- Cs5AuO2Se (#123): evGW0@PBEsol theoretical E_g^dir 2.529 eV
- Ca4H6BrCl (#12), under biaxial strain of -0.75% in the (010) plane: r2SCAN lattice parameter a 14.90 Å, cell parameter along the b axis 3.882 Å, lattice parameter c 6.657 Å, density 2.716 g/cm3, nearest-neighbor distance averaged over all atoms 2.397 Å, minimum first-shell distance around Ca 2.216 Å
- ordered Mg0.5Cd0.5S (#160): PBEsol (remark: doubtful) lattice thermal conductivity in the c direction at 300 K 8.739 W m-1 K-1
- WS2 (#186): MS-PBEl D(E) averaged from about 0.2 eV below to about 0.2 eV above E_F 0.381 states/eV per atom
- ordered Sn0.5Ge0.4Si0.1 (#44): r2SCAN lattice parameter a 4.304 Å, cell parameter along the b axis 4.310 Å, lattice parameter c 30.60 Å, density 5.336 g/cm3, nearest-neighbor distance averaged over all atoms 2.616 Å, minimum first-shell distance around Sn 2.644 Å
- Pd2AgS3 (#164): r2SCAN formation energy from the elements -0.3 eV/atom
- Ba7SrSi16 (Pm): r2SCAN density 3.577 g/cm3, nearest-neighbor distance averaged over all atoms 2.725 Å, lattice parameter a 8.943 Å, cell parameter along the b axis 6.727 Å, lattice parameter c 11.56 Å, ∠(a, c) of the conventional cell 90.10 degrees
- YFe2S3 (#164): r2SCAN (remark: not the ground state; without LO-TO splitting) highest Γ-point phonon frequency 307 1/cm
- Ta2Nb4MoW5 (Cm): HSE06 formation energy from the elements -0.1 eV/atom
- rocksalt MgTe, biaxially strained by +4.5% in the (111) plane, cell otherwise fixed: vdW-DF3-opt1 strain energy E_s 35.47 meV per atom, average in-plane normal stress (+ tensile, − compressive) 4.408 GPa
- Cs2CaI3Cl (#71): PBEsol mean atomic volume 44 Å^3/atom
- ordered BeS0.5Se0.5 (#122), under 15 GPa pressure: r2SCAN lowest zone-center optical phonon frequency (negative if imaginary) 164.6 1/cm, average lattice thermal conductivity at 300 K 90.63 W m-1 K-1, phonon thermal conductivity perpendicular to the c-axis at 300 K 90.46 W m-1 K-1, lattice thermal conductivity in the c direction at 300 K 90.97 W m-1 K-1, isotropic average of the lattice thermal conductivity tensor at 300 K in the absence of isotopic disorder 122.3 W m-1 K-1
- IrSb3 (Im-3), -1.6% biaxial strain in the (111) plane: sX-LDA (remark: doubtful: the gap is so narrow that the bands may be crossed or inverted) theoretical E_g^dir 0.032 eV
- LiTa3O8 (#8): SevenNet-0 (machine-learned potential) formation energy from the elements -2.8 eV/atom
- ordered CdBeS1.5Se0.5 (#38), under 10 GPa pressure: PBEsol mean atomic volume 18 Å^3/atom
- Y2Ir2In (#71), under biaxial strain of -3% in the (100) plane: optB88-vdW D(E) averaged from about 0.2 eV below to about 0.2 eV above E_F 0.692 states/eV per atom
- Pd4ZnCuAl2 (#65): HISS theoretical bandgap energy 0.0 eV
- AgInTe2 (I-42d), -1.6% biaxial strain in the (100) plane: r2SCAN (remark: without LO-TO splitting) highest Γ-point phonon frequency 167 1/cm; vs observed: unstrained AgInTe2 (I-42d): highest zone-centre phonon 168 cm⁻¹ (far-infrared reflectivity)
- BaTeF6 (#12): PBEsol theoretical E_g^dir 4.384 eV
- Y5SbAs4 (Immm): SCAN D(E) averaged from about 0.2 eV below to about 0.2 eV above E_F 0.093 states/eV per atom
- RbCaH2F (P4/mmm), +0.8% uniaxial strain along [100]: DSH theoretical E_g^dir 6.170 eV
- 8H-SiC, uniaxial [0001] strain of +3%, laterally clamped: Vashishta (force field) strain energy E_s 11.51 meV per atom, uniaxial stress (+ tensile, − compressive) 11.44 GPa
- PtNiO4 (#12): HISS+SOC theoretical bandgap energy 2.0 eV
- K2BeGeTe4 (#82), under biaxial strain of +1% in the (001) plane: LDA theoretical bandgap energy 0.7 eV
- In4GeO8 (#12): r2SCAN avg. 1NN shell distance (In site) 2.125 Å
- ordered Hf0.25Zr0.5Ti0.25N (#25): HSE06 (remark: doubtful: it includes the strain energy of another functional's geometry) formation energy from the elements -1.8 eV/atom
- ilmenite-type MnNiO3, under biaxial strain of -3% in the (0001) plane: PBEsol mean atomic volume 9 Å^3/atom
- GaAl3N3As (#6): PBEsol D(E) averaged from about 0.4 eV below to about 0.4 eV above E_F 0.071 states/eV per atom
- HfAsBi (#129): revTPSS (remark: doubtful) D(E) averaged from about 0.4 eV below to about 0.4 eV above E_F 0.213 states/eV per atom
- L12 FePt3 (Pm-3m), +0.8% biaxial strain in the (001) plane: HSE06 (remark: not the ground state) magnetization M 1.3 μB per atom; vs observed: unstrained FePt3 (disordered, Fm-3m): saturation moment per atom 1 μB (disordered by plastic deformation, 24.9 at.% Fe)
- TiPt2 (Cmcm): MACE-MPA-0 (machine-learned potential) lowest zone-center optical phonon frequency (negative if imaginary) 64.00 1/cm
- Hf2Sn2O (#123): r2SCAN D(E) averaged from about 0.2 eV below to about 0.2 eV above E_F 0.348 states/eV per atom